Computed values

Zr2CTe in P63/mmc by SevenNet-0 (machine-learned potential) → volume 18.5 Å³ per atom
Cd2Zn2Se3Te in #25 by Stillinger-Weber (force field) → volume 26.6 Å³ per atom
PbPdCo2O4 in #10, uniaxial [010] strain of -1.5% by DFT-PBEsol → volume 11.2 Å³ per atom
Mn2CoNiP2 in Pmn21 by DFT-PBEsol → volume 10.9 Å³ per atom
HgZnSSe in P3m1 by Stillinger-Weber (force field) → volume 23.8 Å³ per atom
Li2O in Pn-3m by DFT-r2SCAN → volume 11.8 Å³ per atom [measured: Li2O (Fm-3m): volume 8.23 Å³/atom (diffraction)]
W2Mo2S7Se in #6, uniaxial [010] strain of -2% by PET-OMAD-S+D3(BJ) (machine-learned potential) → volume 16.5 Å³ per atom
HfZr2NbN4 in #65, biaxial ε∥ = +0.75%, (001) plane by PET-OMAD-S (machine-learned potential) → volume 11.5 Å³ per atom
Hg2AsF in #187 by DFT-PBE → volume 24.6 Å³ per atom
HfWS4 in #115 by PET-OMat-S (machine-learned potential) → volume 18.9 Å³ per atom
LiBGeO4 in I-4, +2.4% biaxial strain in the (001) plane by SevenNet-0 (machine-learned potential) → volume 10.6 Å³ per atom [measured: unstrained LiBGeO4 (I-4): volume 9.99 Å³/atom (diffraction)]
TiTaCo6 in #123 by SevenNet-0 (machine-learned potential) → volume 11.8 Å³ per atom
In3AlP2As2 in #8, biaxial ε∥ = -1%, (001) plane by PET-OMat-S (machine-learned potential) → volume 26.0 Å³ per atom
beta-TaRu by DFT-PBE → volume 15.9 Å³ per atom [measured: volume 16.19 Å³/atom (diffraction)]
ordered ZnS0.6Se0.4 in #160, biaxial ε∥ = -1.5%, (10-10) plane by Stillinger-Weber (force field) → volume 20.7 Å³ per atom
NiAs-type MoN in #194, uniaxial [1-100] strain of -4.5% by PET-OMAD-S (machine-learned potential) → volume 9.6 Å³ per atom [measured: unstrained MoN (P63mc): volume 10.01 Å³/atom (diffraction)]
LiMoN2 in #160, biaxial ε∥ = +1%, (10-10) plane by DFT-PBE → volume 9.9 Å³ per atom
TiO2 in P6222, -1.5% biaxial strain in the (11-20) plane by DFT-PBEsol → volume 19.5 Å³ per atom [measured: unstrained TiO2 (P42/mnm): volume 10.41 Å³/atom (diffraction)]
NbTi3O8 in #71, biaxial ε∥ = -1%, (001) plane by DFT-PBEsol → volume 10.5 Å³ per atom
SnGe3O7 in #5 by DFT-PBEsol → volume 12.0 Å³ per atom
MoSi2-type Hf2Cu in I4/mmm by DFT-PBE → volume 18.7 Å³ per atom [measured: volume 18.64 Å³/atom (diffraction)]
W3AlC2 in #194 by MACE-MPA-0 (machine-learned potential) → volume 12.2 Å³ per atom
ScIn2AlO6 in R3 by DFT-PBE → volume 11.6 Å³ per atom
CoNiPAs in #25 by DFT-r2SCAN → volume 12.9 Å³ per atom